First-principles data

alpha-LiGaO$_2$ [R-3m] / GGA-PBEsol / cell parameter a 2.916 Å / lattice constant c 14.43 Å / theoretical density 5.094 g/cm3 / mean NN distance 2.038 Å / mean separation ⟨d⟩ between gallium and its 6 closest neighbors 2.004 Å; vs observed: a = 2.911, c = 14.466 Å (powder); LiGaO2 (orthorhombic, class 2mm, Pna21): density = 4.19 g/cm³
Li$_{11}$Mg intermetallic [P-6m2], $\mathrm{Zn_{Li}}$ center (site 4 of 6), 1-in-44 replacement / GGA-PBEsol / cell parameter a 3.068 Å / lattice constant c 29.68 Å / ⟨d⟩ from the doped site to its 12 NNs 2.980 Å / change in cell volume per atom -1.986 %
CaAg$_2$GeO$_4$ [I-42m], $\mathrm{N_{O}}$ center, 1-in-16 replacement / GGA-PBEsol / cell parameter a 4.932 Å / lattice constant c 9.768 Å / ⟨d$_{NN}$⟩ at the dopant site 1.832 Å / change in cell volume per atom -1.213 %
zirconium telluride ZrTe$_2$ [P-3m1], $\mathrm{Br_{Te}}$ center, 25% Br-doped, under -0.75% (0001) epitaxial strain / PBE+D3(BJ) / cell parameter a 3.846 Å / lattice constant c 6.615 Å / ⟨d⟩ from the doped site to its 3 NNs 2.809 Å / change in cell volume per atom 0.757 %
Ba$_2$ZnAsBi [Ima2] / GGA-PBE / cell parameter a 6.932 Å / lattice constant b 7.161 Å / lattice constant c 14.04 Å / theoretical density 5.946 g/cm3 / mean NN distance 2.970 Å / mean separation ⟨d⟩ between arsenic and its 2 closest neighbors 2.612 Å
WSeS [C2/m], $\mathrm{As_{S}}$ center (site 1 of 2), 1-in-8 replacement / PBE+D3(BJ) / cell parameter a 25.34 Å / lattice constant b 3.234 Å / lattice constant c 5.590 Å / ⟨d⟩ from the doped site to its 3 NNs 2.525 Å / change in cell volume per atom -0.134 %
NiPd [R-3m] / DFT-LDA / cell parameter a 2.631 Å / lattice constant c 12.37 Å / theoretical density 11.09 g/cm3 / mean NN distance 2.561 Å / separation of the closest pair of atoms 2.561 Å
rock salt CaSe, $\mathrm{Te_{Se}}$ center, 1-in-16 replacement / r²SCAN / cell parameter a 5.974 Å / ⟨d⟩ from the doped site to its 6 NNs 3.072 Å / change in cell volume per atom 1.554 %
indium gallium aluminum oxide In$_2$GaAlO$_6$ [P-6m2], $\mathrm{Zn_{Al}}$ center, 1-in-4 replacement / GGA-PBEsol / cell parameter a 3.311 Å / lattice constant c 11.99 Å / ⟨d⟩ from the doped site to its 5 NNs 2.007 Å / change in cell volume per atom 1.138 %
cobalt platinum nickel silicide Co$_2$PtNi$_3$Si$_6$ [Pm], $\mathrm{Pd_{Ni}}$ center (site 1 of 3), with 8.33% palladium / GGA-PBE / cell parameter a 5.685 Å / lattice constant b 3.301 Å / lattice constant c 7.838 Å / ⟨d⟩ from the doped site to its 11 NNs 2.672 Å / change in cell volume per atom 0.974 %
In2GaAlAs2P2 [P1] / GGA-PBEsol / cell parameter a 4.081 Å / lattice constant b 7.076 Å / lattice constant c 14.12 Å
scandium indium nitride Sc$_7$InN$_8$ [P2/m], $\mathrm{Zr_{Sc}}$ center (site 3 of 5), with 14.3% zirconium / GGA-PBE / cell parameter a 5.566 Å / lattice constant b 3.214 Å / lattice constant c 10.65 Å / ⟨d⟩ from the doped site to its 6 NNs 2.264 Å / change in cell volume per atom 0.564 %
Ge$_3$Si$_3$N$_8$ [P-6], $\mathrm{S_{N}}$ center (next to 3 Ge), 1-in-16 replacement / GGA-PBEsol / cell parameter a 7.985 Å / lattice constant c 3.025 Å / ⟨d⟩ from the doped site to its 3 NNs 2.252 Å / change in cell volume per atom 5.037 %
AlB2-type YB$_2$, $\mathrm{C_{B}}$ center, with 25% carbon / r²SCAN / cell parameter a 3.177 Å / lattice constant c 3.899 Å / ⟨d⟩ from the doped site to its 3 NNs 1.834 Å / change in cell volume per atom -6.514 %
Fe$_2$Pt$_3$Ni$_3$ intermetallic [Pmm2], $\mathrm{Pd_{Pt}}$ center (site 2 of 2), with 8.33% palladium / GGA-PBEsol / cell parameter a 3.640 Å / lattice constant b 5.296 Å / lattice constant c 5.235 Å / ⟨d⟩ from the doped site to its 12 NNs 2.637 Å / change in cell volume per atom -0.162 %
LaBr$_2$Cl [Pm] / r²SCAN / cell parameter a 7.760 Å / lattice constant b 4.465 Å / lattice constant c 7.930 Å / angle between the a and c axes of the conventional cell 118.8 °
RuCo3Al4 [P4/mmm] / GGA-PBEsol / cell parameter a 2.868 Å / lattice constant c 11.46 Å
cadmium zinc sulfide CdZnS$_2$ [P3m1], $\mathrm{In_{Cd}}$ center (site 2 of 2), 1-in-8 replacement / GGA-PBE / cell parameter a 4.011 Å / lattice constant c 13.37 Å / ⟨d⟩ from the doped site to its 4 NNs 2.547 Å / change in cell volume per atom 1.050 %
Zn$_2$NCl [Pna2$_1$] / GGA-PBEsol / cell parameter a 6.094 Å / lattice constant b 7.253 Å / lattice constant c 5.882 Å / theoretical density 4.604 g/cm3 / mean NN distance 2.029 Å / separation of the closest pair of atoms 1.869 Å; vs observed: a = 6.124 Å (X-ray diffraction, on the paper's own axes)
gallium aluminum nitride GaAlN$_2$ [P3m1], $\mathrm{Ge_{Al}}$ center (site 2 of 2), doped at 1 in 8, biaxially strained by +1.6% in the (0001) plane / GGA-PBEsol / cell parameter a 3.197 Å / lattice constant c 10.18 Å / ⟨d⟩ from the doped site to its 4 NNs 1.970 Å / change in cell volume per atom 0.794 %
aluminum arsenide AlAs / GGA-PBE / cell parameter a 5.728 Å / theoretical density 3.601 g/cm3 / mean NN distance 2.480 Å / mean separation ⟨d⟩ between aluminum and its 4 closest neighbors 2.480 Å; vs observed: a = 5.66 Å (zincblende, 291 K), density = 3.76 g/cm³ (cubic, 300 K)
Si2CGe [R3m], As substituting for C, 1 in 7 / GGA-PBEsol (remark: doubtful) / cell parameter a 3.517 Å / lattice constant c 17.72 Å / change in cell volume per atom 8.142 %
hafnium titanium silicide HfTiSi$_2$ [Pmn2$_1$] / GGA-PBEsol / cell parameter a 3.687 Å / lattice constant b 6.641 Å / lattice constant c 5.098 Å
Ba2CaWO6 [I4/m], K substituting for Ba, 1 in 6 / GGA-PBEsol / cell parameter a 5.900 Å / lattice constant c 8.418 Å / ⟨d⟩ from the doped site to its 12 NNs 3.007 Å / change in cell volume per atom 0.332 %